Computed values

Compound; Space group; System; observed; Functional; Result
CaO2; I4/mmm; -; -; PBE0; theoretical band gap 5.8 eV
KTaS3; R3m; at 4 GPa; -; TPSS; theoretical band gap 0.4 eV
trigonal GaBiO4; P3121; -; -; PBE; "density 5.603 g/cm³; mean distance to the nearest neighbour 1.892 Å; lattice constant a 5.297 Å; lattice constant c 12.54 Å; mean distance from the Bi site to its 4 nearest neighbours 2.032 Å"
α-quartz SiO2; -; +2.25% [0001] uniaxial strain; unstrained SiO2 (P3221): volume = 12.55 Å³/atom (diffraction); MACE-MPA-0 (machine-learned potential); volume 14 Å³ per atom